compound  symmetry  case  functional  result  observed
AgAlTe2  I-42d  -  PET-OMAD-S (machine-learned potential)  shear modulus (VRH average) 16.35 GPa; Young's modulus (Voigt–Reuss–Hill average) 43.99 GPa; stiffness matrix element C11 62.77 GPa; stiffness matrix element C12 40.74 GPa; stiffness matrix element C13 40.57 GPa; stiffness matrix element C33 58.29 GPa  -
alpha-gallium(III) oxide  R-3c  at 3 GPa  DFT-PBEsol  shear modulus (VRH average) 98.59 GPa; Young's modulus (Voigt–Reuss–Hill average) 259.0 GPa; stiffness matrix element C11 400.5 GPa; stiffness matrix element C12 187.2 GPa; stiffness matrix element C13 142.4 GPa  Ga2O3 (R-3c): Young's modulus = 283.4 GPa (film, (0001) face, nanoindentation); Ga2O3 (β, C2/m) at ambient pressure: shear modulus = 88 GPa (single crystal)
O3-RhNaO2  -  -  PET-OMAD-S (machine-learned potential)  shear modulus (VRH average) 67.67 GPa; Young's modulus (Voigt–Reuss–Hill average) 171.8 GPa; stiffness matrix element C11 270.6 GPa; stiffness matrix element C12 97.93 GPa; stiffness matrix element C13 70.71 GPa; stiffness matrix element C33 152.0 GPa  -
GaAlN2  R-3m  -  DFT-PBEsol  shear modulus (VRH average) 179.9 GPa; Young's modulus (Voigt–Reuss–Hill average) 435.0 GPa; stiffness matrix element C11 547.3 GPa; stiffness matrix element C12 121.8 GPa; stiffness matrix element C13 77.51 GPa  -
Sc4Ni3PdSb4  P-43m  -  PET-OMAD-S (machine-learned potential)  shear modulus (VRH average) 57.01 GPa; Young's modulus (Voigt–Reuss–Hill average) 144.8 GPa; highest Γ-point phonon frequency of the simulation cell 256.9 cm⁻¹; alloy formation enthalpy from the F-43m parent compounds ScNiSb and ScPdSb 6.615 meV atom⁻¹; Poisson's ratio νH in the Hill approximation 0.270; longitudinal sound velocity vl (polycrystalline) 5.110 km/s  -
cubic gallium arsenide  -  +3% biaxial strain in the (001) plane  DFT-PBEsol  shear modulus (VRH average) 40.71 GPa; Young's modulus (Voigt–Reuss–Hill average) 99.52 GPa; energy difference ΔE with respect to the unstrained lattice 13.06 meV atom⁻¹; direction-averaged in-plane stress σip (positive for tension) 3.012 GPa; Poisson's ratio νH in the Hill approximation 0.222; longitudinal sound velocity vl (polycrystalline) 4.716 km/s  unstrained GaAs (F-43m): shear modulus = 47 GPa (polycrystal, 298 K), Young's modulus = 118 GPa, longitudinal speed of sound = 5.24 km/s; unstrained GaAs (sphalerite, F-43m): Poisson's ratio = 0.29
AlBNAs  R3m  -  DFT-PBEsol  shear modulus (VRH average) 102.3 GPa; Young's modulus (Voigt–Reuss–Hill average) 250.8 GPa; stiffness matrix element C11 335.0 GPa; stiffness matrix element C12 73.07 GPa; stiffness matrix element C13 52.28 GPa  -
InCu2Au  P-3m1  -  PET-MAD-S 1.6 (machine-learned potential)  shear modulus (VRH average) 24.82 GPa; Young's modulus (Voigt–Reuss–Hill average) 68.98 GPa; stiffness matrix element C11 111.6 GPa; stiffness matrix element C12 86.44 GPa; stiffness matrix element C13 99.46 GPa; stiffness matrix element C33 185.6 GPa  -
cristobalite-type boron phosphate  -  -  DFT-PBEsol  shear modulus (VRH average) 59.35 GPa; Young's modulus (Voigt–Reuss–Hill average) 131.7 GPa; stiffness matrix element C11 144.5 GPa; stiffness matrix element C12 -38.76 GPa; stiffness matrix element C13 42.93 GPa  -
HgZnSSe  R3m  -  DFT-PBEsol  shear modulus (VRH average) 19.85 GPa; Young's modulus (Voigt–Reuss–Hill average) 53.61 GPa; stiffness matrix element C11 84.48 GPa; stiffness matrix element C12 40.91 GPa; stiffness matrix element C13 44.55 GPa; stiffness matrix element C33 114.1 GPa  -
TiMoN2  R3m  -  PET-MAD-S 1.6 (machine-learned potential)  shear modulus (VRH average) 37.70 GPa; Young's modulus (Voigt–Reuss–Hill average) 106.9 GPa; stiffness matrix element C11 265.1 GPa; stiffness matrix element C12 144.7 GPa; stiffness matrix element C13 198.1 GPa; stiffness matrix element C33 441.7 GPa  -
rock salt silver bromide  -  -  PET-OMAD-S (machine-learned potential)  shear modulus (VRH average) 9.37 GPa; Young's modulus (Voigt–Reuss–Hill average) 26.48 GPa; stiffness matrix element C11 74.31 GPa; stiffness matrix element C12 38.92 GPa; stiffness matrix element C44 5.94 GPa; highest Γ-point phonon frequency of the simulation cell 134.5 cm⁻¹  shear modulus = 8.7 GPa (treated as isotropic solid), Young's modulus = 25.3 GPa, C11 = 56.3 GPa (rock-salt, single crystal, 300 K), C12 = 33 GPa (single crystal, 293 K, ultrasonic), C44 = 7.2 GPa (bromyrite, single crystal, 299 K)
CuLaSb2  P4/nmm  -  DFT-PBEsol  shear modulus (VRH average) 34.96 GPa; Young's modulus (Voigt–Reuss–Hill average) 90.64 GPa; stiffness matrix element C11 128.8 GPa; stiffness matrix element C12 48.36 GPa; stiffness matrix element C13 60.46 GPa; stiffness matrix element C33 82.49 GPa  -
Al2InScN4  R3m  -  PET-MAD-S 1.6 (machine-learned potential)  shear modulus (VRH average) 144.6 GPa; Young's modulus (Voigt–Reuss–Hill average) 358.4 GPa; stiffness matrix element C11 449.2 GPa; stiffness matrix element C12 151.9 GPa; stiffness matrix element C13 86.26 GPa; stiffness matrix element C33 516.8 GPa  -
ScGaN2  R-3m  -  DFT-PBEsol  shear modulus (VRH average) 105.9 GPa; Young's modulus (Voigt–Reuss–Hill average) 273.7 GPa; stiffness matrix element C11 429.8 GPa; stiffness matrix element C12 137.3 GPa; stiffness matrix element C13 103.2 GPa  -
IrAsSe  P213  -  PET-OMAD-S (machine-learned potential)  shear modulus (VRH average) 99.97 GPa; Young's modulus (Voigt–Reuss–Hill average) 246.9 GPa; stiffness matrix element C11 318.7 GPa; stiffness matrix element C12 73.52 GPa; stiffness matrix element C44 87.21 GPa; Poisson's ratio νH in the Hill approximation 0.235  -